Computed values

Calculations on a SrTiO₃–CaTiO₃ perovskite superlattice with (001) orientation (1/3 SL, zero-stress cell, space group 26 (Pmc2₁), pseudocubic frame, a ≤ b) with LDA (remark: not checked against measurements) yield a length of lattice vector a of 3.795 angstrom, a b-axis lattice constant of 3.795 angstrom, a unit-cell edge length c of 3.783 angstrom, a volume per formula unit of 54.49 Å3, an average cation–anion–cation bond angle between linked octahedra of 156.3 degrees and a largest departure of a unit-cell angle from 90° of 0.7 degrees.
Calculations on B1-phase AlN with Ca occupying 4.17% and Ge occupying 4.17% of cation sites (fully relaxed, single Al₄₄Ca₂Ge₂N₄₈ SQS) with PBEsol (remark: not checked against measurements) yield a unit-cell dimension a of 4.090 angstrom.
Measurements on PtCoO2 (R-3m) find a = 2.82, c = 17.8 Å (delafossite). With r2SCAN, we obtain for rhombohedral PtCoO₂ (platinum cobalt oxide) in R3̄m, rhombohedral (delafossite structure) a length of lattice vector a of 2.823 angstrom and a cell parameter along the c axis of 17.803 angstrom.
With LDA, we obtain for zincblende ZnO with 12.5% La and 6.25% charge-compensating vacancies on the cation sublattice (fully relaxed, single Zn₃₉La₆O₄₈ SQS) (remark: not checked against measurements) a unit-cell dimension a of 4.546 angstrom.
With r2SCAN+rVV10, we obtain for a perovskite CaTiO₃ supercell of 8 formula units with 1 Ti replaced by Zn and 1 O removed (lowest-energy configuration found, zero stress, space group P1, pseudocubic axes with a ≤ b ≤ c) (remark: not checked against measurements) a length of lattice vector a of 3.809 angstrom, a b-axis lattice constant of 3.820 angstrom, a unit-cell edge length c of 3.822 angstrom, a volume per formula unit of 55.60 Å3, an average cation–anion–cation bond angle between linked octahedra of 153.8 degrees and a largest departure of a unit-cell angle from 90° of 1.0 degrees.
With PBEsol, we obtain for wurtzite ZnO with Mn on 16.7% of the cation sites (stress-free, one quasi-random Zn40Mn8O48 cell) (remark: not checked against measurements) a unit-cell dimension a of 3.245 angstrom and a cell parameter c of 5.244 angstrom.
With r2SCAN+rVV10, we obtain for layered hexagonal AlN alloyed with Zn and Hf (8.33% and 8.33% of the cation sublattice, respectively), flat layers imposed (film constrained in plane to the (0001) net of the wurtzite phase, equibiaxial strain +2%, alloy modeled by one Al₄₀Zn₄Hf₄N₄₈ SQS) (remark: not checked against measurements) a unit-cell dimension a of 3.225 angstrom and a cell parameter c of 4.415 angstrom.
Calculations on a (100) superlattice of anatase TiO2 and SiO2 (2 and 2 cation planes in turn, stress-free, space group P2/m, the ideal anatase cell's axes) with PBEsol (remark: not checked against measurements) yield a length of lattice vector a of 3.562 angstrom, a b-axis lattice constant of 3.616 angstrom, a unit-cell edge length c of 9.884 angstrom, a volume per formula unit of 31.79 Å3 and a largest departure of a unit-cell angle from 90° of 2.6 degrees.
Calculations on Hf₀.₇₅Zr₀.₂₅O₂ (polar orthorhombic Pca2₁) doped with Ca on 6.25% of the cation sublattice and charge-balanced by vacancies on 3.12% of O sites (fully relaxed, single Hf₂₃Zr₇Ca₂O₆₂ SQS) with r2SCAN+rVV10 (remark: not checked against measurements) yield a unit-cell dimension a of 5.249 angstrom, a b lattice parameter of 5.033 angstrom and a cell parameter c of 5.093 angstrom.
With HSE06, we obtain for GaN (wurtzite), Sr content 25% and Si content 25% of cation sites (fully relaxed, single Ga₂₄Sr₁₂Si₁₂N₄₈ SQS) (remark: not checked against measurements) a unit-cell dimension a of 3.348 angstrom and a cell parameter c of 5.278 angstrom.
Calculations on layered hexagonal (held flat) ZnO with Na on 4.17% of the cation sites and Y on 4.17% of the cation sites (stress-free, one quasi-random Zn44Na2Y2O48 cell) with r2SCAN+rVV10 (remark: not checked against measurements) yield a unit-cell dimension a of 3.448 angstrom and a cell parameter c of 4.471 angstrom.
With r2SCAN, we obtain for AlN, layered hexagonal, buckling suppressed by constraint, Si dopant on 6.25% and compensating V_cation on 2.08% of cation sites (film constrained in plane to the (0001) net of the wurtzite phase, equibiaxial strain -3%, alloy modeled by one Al₄₄Si₃N₄₈ SQS) (remark: not checked against measurements) a unit-cell dimension a of 3.005 angstrom and a cell parameter c of 4.720 angstrom.
With PBEsol, we obtain for oxygen-deficient layered hexagonal ZnO (no buckling allowed) with Na at a cation fraction of 4.17% compensated by vacancies at 2.08% of the oxygen positions (fully relaxed, single Zn₄₆Na₂O₄₇ SQS) (remark: not checked against measurements) a unit-cell dimension a of 3.431 angstrom and a cell parameter c of 4.467 angstrom.
Calculations on rutile TiO₂–GeO₂ with (101) superlattice ordering (2/2 cation-layer period, stress-free, P21/c symmetry, axes of the parent rutile cell) with PBEsol (remark: not checked against measurements) yield a length of lattice vector a of 4.508 angstrom, a b-axis lattice constant of 4.502 angstrom, a unit-cell edge length c of 2.928 angstrom, a volume per formula unit of 29.71 Å3 and a largest departure of a unit-cell angle from 90° of 0.1 degrees.
Calculations on layered hexagonal AlN alloyed with Mg and V (25% and 12.5% of the cation sublattice, respectively), flat layers imposed (fully relaxed, single Al₃₀Mg₁₂V₆N₄₈ SQS) with r2SCAN+rVV10 (remark: not checked against measurements) yield a unit-cell dimension a of 3.359 angstrom and a cell parameter c of 4.178 angstrom.
Calculations on zinc blende AlN co-doped with 16.7% Li and 16.7% P on the cation sites (fully relaxed, single Al₃₂Li₈P₈N₄₈ SQS) with PBEsol (remark: not checked against measurements) yield a unit-cell dimension a of 4.338 angstrom.